Computed values

| crystal | symmetry | system | method | remark | result | experimental value |
|---|---|---|---|---|---|---|
| Ag2PdSn | Pmmn, no. 59 | - | PBE | - | density of states within about 0.2 eV of the Fermi level 0.328 states/eV per atom | - |
| tetragonal Fe2As | P4/nmm, no. 129 | - | PBE | - | density of states within about 0.4 eV of the Fermi level 0.981 states/eV per atom; spin polarisation near the Fermi level -53.48 %; largest spin moment on one atom 2.496 μB | ordered moment = 1.28 μB (for Fe, 290 K, Fe I site) |
| ordered W0.5Mo0.5Se2 | Pmma, no. 51 | - | HSE06@PBE | - | calculated smallest direct gap 1.504 eV | W0.5Mo0.5Se2 (alloy, P63/mmc): smallest direct gap = 1.56 eV (optical absorption at room temperature) |
| Ta2NbN3 | Cm | C substituting for N (next to 1 Nb and 5 Ta), 11.1% C | PBEsol | doubtful | density of states within about 0.4 eV of the Fermi level 0.229 states/eV per atom | - |
| ordered Ga0.5Al0.5As0.5Sb0.5 | R3m, no. 160 | Pb substitutional on Al, site fraction 1/7 | PET-OMAD-S (machine-learned potential) | - | substitution energy 1.3 eV | - |
| ordered Ta0.5Nb0.5Fe2Al(11-20) | R-3m, no. 166 | d_slab = 6.3 Å | PBEsol | doubtful: it includes the strain energy of another functional's geometry | surface energy 3.0 J/m2 | - |
| ordered ZnGa0.5Al1.5O4 | R-3m, no. 166 | neutral Zn vacancy, supercell size: 28 atoms | PW91 | - | net spin moment of the cell 2 μB; largest spin moment on one atom 0.392 μB | - |
| CoICl | - | sheet | PBE | - | density of states within about 0.4 eV of the Fermi level 0.826 states/eV per atom; spin polarisation near the Fermi level -7.96 %; largest spin moment on one atom 2.235 μB | - |
| ordered Ga0.25Al0.75P0.75As0.25 | Cm, no. 8 | neutral Al vacancy (next to 2 As and 2 P), biaxial ε∥ = -1%, (001) plane in the ordered lattice's basis, cell size 32 atoms, μi at pure-element values | PBEsol | - | formation energy 4.2 eV | - |
| ordered Mg0.5Cd0.5Ga2O4 | F-43m, no. 216 | - | HSE06 | - | calculated band gap 4.0 eV | - |
| ordered ZnTe0.25Se0.75 | P-43m, no. 215 | - | r2SCAN | - | lattice constant a 5.779 Å | - |
| Ni4AuCuSn2 | R-3m, no. 166 | - | r2SCAN | - | lattice constant a 4.249 Å; lattice constant c 21.04 Å | - |